Simulation summary

When tetragonal BaAgGaSn2 (space group No. 107) is calculated with r²SCAN, the cell volume per atom is 26.6 Å³ per atom.
We ran LAK on half-Heusler MgPtSb and found that its cell volume per atom is 21.3 Å³ per atom.
When trigonal Ta4NbVC3 (space group No. 156) is calculated with r²SCAN, the cell volume per atom is 13.4 Å³ per atom.
We ran PBEsol on wurtzite ZnSe (space group P63mc) and found that its cell volume per atom is 22.3 Å³ per atom. When ZnSe (P63mc) is measured, the volume is 22.39 Å³/atom (diffraction).
When monoclinic Pb4Cd2Se3STe2 (space group No. 8) is calculated with MACE-MPA-0 (machine-learned potential), the cell volume per atom is 29.1 Å³ per atom.
We ran r²SCAN on chalcopyrite AgAlS2 (uniaxially strained by +2% along [001]) and found that its cell volume per atom is 21.3 Å³ per atom. As measured, unstrained AgAlS2 (I-42d) has a volume of 20.80 Å³/atom (diffraction).
When rhombohedral BaLa2SnO6 (space group No. 146) is calculated with r²SCAN, the cell volume per atom is 16.9 Å³ per atom.
When rhombohedral In4GaAs3Sb2 (space group No. 160) (at 1.5 gigapascals) is calculated with PBEsol, the cell volume per atom is 28.8 Å³ per atom.
When orthorhombic MoV5 (space group No. 65) is calculated with r²SCAN, the cell volume per atom is 13.6 Å³ per atom.
When cubic TiV2Ru (space group No. 216) (at 9 gigapascals) is calculated with r²SCAN, the cell volume per atom is 13.3 Å³ per atom.
When tetragonal AgPt (space group No. 129) (superlattice with 2/2 periodicity) is calculated with EAM (force field), the cell volume per atom is 15.8 Å³ per atom.
When monoclinic ScNbO4 (space group No. 15) is calculated with PBEsol, the cell volume per atom is 10.8 Å³ per atom.
We ran HSE06 on rhombohedral YB (space group No. 166) and found that its cell volume per atom is 17.1 Å³ per atom.
When Cu3Au-type MnNi3 is calculated with LDA, the cell volume per atom is 10.3 Å³ per atom. As measured, MnNi3 (Pm-3m) has a volume of 11.60 Å³/atom (diffraction).
When Pb2CdSnSe4 (space group P2/m) is calculated with PBEsol, the cell volume per atom is 26.3 Å³ per atom.
We ran PET-OMat-S (machine-learned potential) on rhombohedral Lu2RuNi3 (space group No. 166) (under biaxial strain of -1.2% in the (10-10) plane) and found that its cell volume per atom is 15.1 Å³ per atom.
When orthorhombic B3As2Sb (space group No. 44) (under biaxial strain of +1.2% in the (010) plane) is calculated with r²SCAN, the cell volume per atom is 15.4 Å³ per atom.
We ran r²SCAN on tetragonal NbRu5Al4 (space group No. 123) and found that its cell volume per atom is 13.8 Å³ per atom.
When 4H-ZnS (space group No. 186) (uniaxially strained by -2% along [11-20]) is calculated with r²SCAN, the cell volume per atom is 19.4 Å³ per atom. As measured, unstrained ZnS (4-layer polytype, P63mc) has a volume of 19.81 Å³/atom (diffraction).
We ran PET-MAD-S 1.6+D3(BJ) (machine-learned potential) on orthorhombic SrZnO2 (space group No. 62) (at 4 gigapascals) and found that its cell volume per atom is 13.0 Å³ per atom. In the lab, SrZnO2 (Pnma) at ambient pressure shows a volume of 13.90 Å³/atom (diffraction).
We ran GFN1-xTB (tight binding) on rhombohedral GaN (space group No. 160) and found that its cell volume per atom is 12.9 Å³ per atom. Experiment gives GaN (P63mc) a volume of 11.52 Å³/atom (diffraction).
When rhombohedral MgBi2Te4 (space group No. 166) is calculated with r²SCAN+rVV10+SOC, the cell volume per atom is 32.4 Å³ per atom.
We ran PET-MAD-S 1.6 (machine-learned potential) on Rb2Li2Cd2Se3S (space group C2) and found that its cell volume per atom is 26.5 Å³ per atom.
When orthorhombic ZnSbSe (space group No. 31) is calculated with PET-OMat-S (machine-learned potential) (remark: doubtful: it relaxed to a cell whose proportions differ from the given one's by over 8%), the cell volume per atom is 24.0 Å³ per atom.
When MgHg6Se5Te2 (space group R3m) (-0.8% biaxial strain in the (0001) plane) is calculated with HSE06, the cell volume per atom is 30.5 Å³ per atom.
We ran r²SCAN+rVV10 on tetragonal TiMoNi (space group No. 107) and found that its cell volume per atom is 13.8 Å³ per atom.
When rhombohedral Y2CS (space group No. 160) (under biaxial strain of -0.75% in the (11-20) plane) is calculated with PET-OMAD-S (machine-learned potential), the cell volume per atom is 18.3 Å³ per atom.
When hexagonal Ti4In3 (space group No. 191) is calculated with HSE03, the cell volume per atom is 18.9 Å³ per atom.
When ZrS2 (space group P21/c) is calculated with r²SCAN, the cell volume per atom is 20.7 Å³ per atom.
When Y2In2Se5S (space group Cm) (-4.5% uniaxial strain along [001]) is calculated with rVV10, the cell volume per atom is 28.5 Å³ per atom.
We ran PET-OMAD-S+D3(BJ) (machine-learned potential) on cubic PtTe2 (space group No. 227) and found that its cell volume per atom is 25.1 Å³ per atom. Experimentally, PtTe2 (P-3m1) has a volume of 24.43 Å³/atom (diffraction).
We ran r²SCAN on monoclinic Cu2CdGeSe3Te (space group No. 8) (uniaxially strained by -0.5% along [010]) and found that its cell volume per atom is 24.4 Å³ per atom.